First-principles data

formula, space group, system, functional, V/N [Å³ per atom], experiment
tetragonal TlLaMo2O8, I-4, -, r²SCAN, 15, -
triclinic Ag14AuIn7Ga6O28, P-1, -, r2SCANh, 13, -
hexagonal TlZr4Te5, P6_3/mmc, -, r2SCAN+rVV10, 26, -
monoclinic CdIn3GeN5, P2_1, -, r²SCAN, 15, -
Mg3CdS4, I4/mmm, -, r2SCAN+rVV10, 18, -
orthorhombic Al3AsS3, C222_1, -, r2SCAN+rVV10, 22, -
hexagonal VS, P6_3/mmc, -, r2SCAN+rVV10, 15, volume = 14.21 Å³/atom (diffraction)
cubic NiAu3Al8, Pm-3m, -, r²SCAN, 17, -
triclinic OsC2O2I2, P-1, -, r2SCAN+rVV10, 24, -
monoclinic Co15CuB16, Pm, no spin, r²SCAN, 8, -
hexagonal RbZnSb, P6_3/mmc, -, r2SCAN+rVV10, 33, -
Zr6Sn16TaTcO48, P-31m, -, r²SCAN, 12, -
cubic Lu3Ga5O12, Ia-3d, -, r²SCAN, 11, -
tetragonal TiV4HgCd2, P4/nmm, -, r²SCAN, 17, -
orthorhombic CoAl, Imma, no spin, r²SCAN, 12, -
La14Bi4O12S15, C2/m, -, r2SCAN+rVV10, 22, -
orthorhombic CsBeSbSiTe2, P222_1, -, HSE06+D3, 29, -
triclinic Cu6Mg3Zn4Al4Se16, P1, -, r²SCAN, 22, -
cubic MgTiPt2, Fm-3m, -, r²SCAN, 16, -
monoclinic La4GeN3, P2_1/m, -, r²SCAN, 21, -
hexagonal Li2HfN2, P6_3/mmc, -, r²SCAN, 10, -
tetragonal Hf4SbTe, P4/nmm, -, r²SCAN, 22, -
rhombohedral Ag2TiTeO6, R3, -, r²SCAN, 13, -
tetragonal Ta4AsS, P4mm, -, r²SCAN, 18, -